Computed values

We ran r2SCAN meta-GGA on CrSeO6 [No. 51] and found that its calculated VBM–CBM gap is 0.00 eV.
When Li2InCd [No. 225] (at 2 GPa) is calculated with PET-OMat-S (machine-learned potential), the incompressibility is 39 GPa.
When HfMoCN [No. 156] is calculated with PET-OMat-S (machine-learned potential), the elastic constant C44 is 138.0 GPa, the polycrystalline Poisson's ratio ν (Hill average) is 0.242, the v_L (polycrystal) is 6.866 km s⁻¹, the aggregate shear-wave velocity V_S is 4.004 km s⁻¹ and the Θ_D (elastic) is 590.7 K.
We ran DFT (PBE) on Y2Ti2O3S3 [No. 115] (remark: doubtful) and found that its magnetic moment per atom is 0.10 μB per atom.
When CoNiAl2 [Cmmm] (+1% biaxial strain in the (001) plane) is calculated with WC, the density of electronic states g(E) within roughly 0.2 eV on either side of the Fermi level is 0.588 states/eV per atom.
When RuAgCuIn [No. 47] is calculated with DFT (PBEsol), the D_calc is 10.53 g/cm³, the mean distance to the closest neighbouring atom is 2.716 Å, the length of lattice vector a is 3.750 Å, the cell length b is 3.930 Å, the cell length c is 4.146 Å and the average distance from the Ru site to its 12 nearest neighbors is 2.789 Å.
We ran PBE+D3(BJ) on TiReS4 [No. 164] and found that its average volume per atom is 17.7 Å3/atom.
We ran HSE06@PBE on Hf5S6Se4 [P-3m1] (P-3m1 order with 40% unlike pairs) and found that its calculated VBM–CBM gap is 1.33 eV. In experiments on HfS1.2Se0.8 (alloy, CdI2-type layered hexagonal, P-3m1), the band gap is 1.66 eV (300 K, optical absorption).
We ran DFT (PBE) on Hf5SiN8 [No. 166] (remark: doubtful) and found that its hole effective mass m_h* harmonically averaged over directions is 0.626 m_e.
We ran DFT (PBE) on HfZrRe2Si2 [No. 189] and found that its ΔE_f is -0.78 eV/atom.
We ran PBE+D3 on GaAl3O6 [No. 146] and found that its calculated VBM–CBM gap is 4.49 eV. When GaAl3O6 (alloy, R-3c) is measured, the band gap is 7.88 eV (film, XPS energy-loss onset).
We ran DFT (PBEsol) on a free-standing 2D crystal of TaMoSeTe3 and found that its density of electronic states g(E) within roughly 0.2 eV on either side of the Fermi level is 0.646 states/eV per atom.
We ran PBE+D3(BJ) on WMoSe4 [No. 51] (+1% biaxial strain in the (100) plane) and found that its length of lattice vector a is 12.71 Å, its cell length b is 3.313 Å, its cell length c is 5.739 Å, its D_calc is 8.189 g/cm³, its mean distance to the closest neighbouring atom is 2.537 Å and its shortest W–neighbor distance in the first coordination shell is 2.535 Å.
When divanadium pentasulfide (V2S5) [No. 59] is calculated with DFT (PBE), the ΔE_f is -0.52 eV/atom.
When CdPbSSe [No. 25] is calculated with PET-MAD-S 1.6 (machine-learned potential), the wavenumber of the lowest-lying optical phonon at the Brillouin zone centre (negative if imaginary) is 27.54 cm-1.
When a sheet of InSbSe2Te is calculated with HSE06 hybrid DFT, the calculated VBM–CBM gap is 0.00 eV.
We ran DFT (PBEsol) on B2 TaRu and found that its average volume per atom is 15.5 Å3/atom. Experiment gives TaRu (Pm-3m) a volume of 16.19 Å³/atom (diffraction).
We ran DFT (PBEsol) on In2SbAs [No. 1] and found that its D_calc is 5.647 g/cm³, its mean distance to the closest neighbouring atom is 2.683 Å, its length of lattice vector a is 7.719 Å, its cell length b is 7.721 Å and its cell length c is 7.725 Å.
We ran DFT (PBE) on CuPt-ordered GaAlAs2 (-1% biaxial strain in the (0001) plane) and found that its average volume per atom is 23.3 Å3/atom.
When L12 LaTl3 [Pm-3m] is calculated with DFT-LDA, the density of electronic states g(E) within roughly 0.2 eV on either side of the Fermi level is 0.542 states/eV per atom and the average electron speed at the Fermi level is 6.232 10⁵ m/s.
When Ni2GaAl [P4/mmm] (+2% biaxial strain in the (110) plane) is calculated with DFT (PBE), the average volume per atom is 12.4 Å3/atom.
We ran revPBE on Mn3AlC [No. 221] and found that its magnetic moment per atom is 0.88 μB per atom. As measured, it has a saturation moment per atom of 0.726 μB (powder, 77 K, Faraday balance).
We ran MACE-MPA-0 (machine-learned potential) on cadmoselite (cadmium selenide) and found that its incompressibility is 39 GPa. Measurements on it find a bulk modulus of 55 GPa.
When WMoO6 [No. 99] is calculated with revTPSS, the calculated VBM–CBM gap is 0.17 eV.
When cubic BaSnO3 [Pm-3m] (+2.4% biaxial strain in the (110) plane) is calculated with rigid-ion Morse (force field), the wavenumber of the lowest-lying optical phonon at the Brillouin zone centre (negative if imaginary) is 123.8 cm-1.
When Mg2ZnO3 [No. 164] (-0.75% biaxial strain in the (0001) plane) is calculated with DFT (PBEsol), the average volume per atom is 9.4 Å3/atom.
When SnZnS2 [R3m] is calculated with optB86b-vdW, the electron effective mass m* is 0.43 m_e.
When Mn3VTaO9 [No. 4] is calculated with r2SCAN meta-GGA, the magnetic moment per atom is 0.93 μB per atom.
We ran AM05 on Ge3Si2C [No. 156] (-1% biaxial strain in the (0001) plane) and found that its average volume per atom is 18.1 Å3/atom.
We ran DFT-LDA on Al4P3As [No. 38] and found that its ΔE_f is -0.60 eV/atom.
We ran DFT (PBEsol) on Sn3Ge [C2/m] (+1.5% uniaxial strain along [100]) and found that its density of electronic states g(E) within roughly 0.2 eV on either side of the Fermi level is 0.466 states/eV per atom, its E_strained − E_unstrained is 1.401 meV atom⁻¹ and its σ_uniaxial (tensile > 0) is 1.184 GPa.
We ran DFT (PBE) on face-centered cubic cobalt and found that its average volume per atom is 10.9 Å3/atom. Measurements on Co (Fm-3m) find a volume of 11.13 Å³/atom (diffraction).